Calculated properties

When Tl2MnSiTe4 (space group I-42m, no. 121) is calculated with HSE06, the cell length a is 8.577 Å, the lattice parameter c is 6.982 Å, the density ρ is 6.481 g/cc and the average nearest-neighbor distance is 2.803 Å.
When Mg2NiGaO6 (magnesium nickel gallium oxide) (space group R3, no. 146) (+1% biaxial strain in the (0001) plane) is calculated with r2SCAN, the cell length a is 5.069 Å, the lattice parameter c is 12.99 Å, the density ρ is 4.703 g/cc, the average nearest-neighbor distance is 1.914 Å, the minimum distance from O to its nearest neighbors is 1.866 Å and the largest O–ligand distance in the first coordination shell is 2.121 Å.
When Cd3Zn2STe4 (space group Cm) (at 1 GPa) is calculated with HSE06, the cell length a is 14.55 Å, the unit-cell edge length b is 4.389 Å, the lattice parameter c is 10.75 Å, the density ρ is 5.610 g/cc, the average nearest-neighbor distance is 2.599 Å and the minimum distance from Te to its nearest neighbors is 2.641 Å.
As measured, C2N4O4S3 (C2/c) has b = 8.436 Å (single crystal, 293 K, single-crystal X-ray diffraction, on the paper's own axes). When C2N4O4S3 (space group C2/c, no. 15) (at 3 GPa) is calculated with HSE06+D3, the cell length a is 13.27 Å, the unit-cell edge length b is 8.087 Å, the lattice parameter c is 8.006 Å, the density ρ is 2.309 g/cc, the average nearest-neighbor distance is 1.368 Å and the minimum distance from O to its nearest neighbors is 1.218 Å.
When Hf3ZrO2 (hafnium zirconium oxide) (space group C2/m, no. 12) is calculated with r2SCAN, the cell length a is 10.19 Å, the unit-cell edge length b is 6.345 Å, the lattice parameter c is 7.645 Å, the density ρ is 11.83 g/cc, the average nearest-neighbor distance is 2.263 Å and the conventional-cell β is 131.6 degrees.
We ran HSE06+D3 on C34H16 (space group P2_1/c, no. 14) and found that its cell length a is 11.52 Å, its unit-cell edge length b is 5.158 Å, its lattice parameter c is 15.71 Å, its density ρ is 1.511 g/cc, its average nearest-neighbor distance is 1.197 Å and its conventional-cell β is 89.69 degrees.
We ran HSE06 on K2InBiI6 (space group R3) and found that its cell length a is 8.624 Å, its lattice parameter c is 22.45 Å, its density ρ is 4.007 g/cc and its average nearest-neighbor distance is 3.217 Å.
When TaAg8 intermetallic (space group I4/mmm, no. 139) is calculated with r2SCAN, the cell length a is 10.46 Å, the lattice parameter c is 2.882 Å, the density ρ is 11.00 g/cc, the average nearest-neighbor distance is 2.848 Å, the minimum distance from Ag to its nearest neighbors is 2.838 Å and the largest Ag–ligand distance in the first coordination shell is 2.882 Å.
We ran r2SCAN on La2FePdGe4 (lanthanum iron palladium germanide) (space group Amm2, no. 38) (spins ferromagnetic) and found that its cell length a is 4.334 Å, its unit-cell edge length b is 4.453 Å, its lattice parameter c is 17.17 Å, its density ρ is 7.324 g/cc and its average nearest-neighbor distance is 2.641 Å.
When RaHg2P2 (space group P-3m1) is calculated with r2SCAN, the cell length a is 4.469 Å, the lattice parameter c is 7.806 Å, the density ρ is 8.475 g/cc and the average nearest-neighbor distance is 2.790 Å.
We ran PBEsol on K2NaUCl6 (space group Fm-3m) and found that its cell length a is 10.74 Å, its density ρ is 2.959 g/cc and its average nearest-neighbor distance is 2.903 Å.
We ran HSE06 on BeMg3S2Se2 (space group R3m) and found that its cell length a is 3.944 Å, its lattice parameter c is 39.49 Å, its density ρ is 2.847 g/cc, its average nearest-neighbor distance is 2.376 Å, its minimum distance from Mg to its nearest neighbors is 2.432 Å and its largest Mg–ligand distance in the first coordination shell is 2.547 Å.